First-principles data

Ag3Cd2BiO6 in C2/m, -3% biaxial strain in the (010) plane by DFT-HSE06 → volume 15.3 Å³/atom
Al₄PAs₂Sb in P-4m2, on the lattice of Ga4PAs2Sb by PET-OMat-S (machine-learned potential) → lowest optical phonon at the zone centre (negative if imaginary) 66.01 cm⁻¹
SrMgAg₂In₂ in P-3m1, +4.5% shear strain between [1-100] and [0001] by HISS+SOC → calculated band gap 0.00 eV
La₆Cu₂SiGeSe₁₄ in P3, -1.2% uniaxial strain along [1-100] by DFT-PBEsol → calculated band gap 1.31 eV
Fe₃CoPt₂ in P4/mmm by DFT-PBEsol → density 13.52 g/cm³, mean distance to the nearest neighbour 2.541 Å, lattice constant a 2.701 Å, lattice constant c 10.38 Å, mean distance from the Pt site to its 12 nearest neighbours 2.671 Å
LaCo4Al3 in R-3m, on the lattice of LaPt4Al3 by DFT-HSE06 → lowest optical phonon at the zone centre (negative if imaginary) -32.48 cm⁻¹
Hf₂WS₃Te₃ in P3m1 by rVV10 (remark: without LO-TO splitting) → highest zone-center phonon frequency 308 cm-1
LiCu₃O₂ in P2 by PBEsol+D3 → mean electron effective mass 0.99 m_e
CaRh₂B₂ in Fddd by DFT-PBEsol → volume 14.1 Å³/atom; vs experiment: volume = 14.29 Å³/atom (diffraction)
AgZn₂I₅ in P1 by DFT-PBEsol (remark: doubtful: it relaxed to a cell whose proportions differ from the given one's by over 8%) → volume 36.5 Å³/atom
Sr₃Sc₂O₅Te in P4/mmm by DFT (LDA) → mean electron effective mass 0.45 m_e
VNi5 in C2/m, +1.5% uniaxial strain along [001], other dimensions held by DFT-PBEsol → lowest optical phonon at the zone centre (negative if imaginary) 179.6 cm⁻¹